Crystal  Space group  System  Theory  Mean atomic volume [Å³ per atom]  observed
La8SeO3  Cm  -  DFT (PBEsol)  26.6  -
monoclinic Cd<sub>4</sub>MgZnSe<sub>5</sub>Te  Cm, monoclinic  -1% (001) biaxial strain  r2SCAN meta-GGA  28.2  -
tetragonal LaRu<sub>2</sub>SiAs  I4mm, tetragonal  under 2 GPa  MS-PBEl  17.7  -
cadmoselite (CdSe)  -  -  PET-MAD-S 1.6 (machine-learned potential)  28.8  volume = 28.05 Å³/atom (diffraction)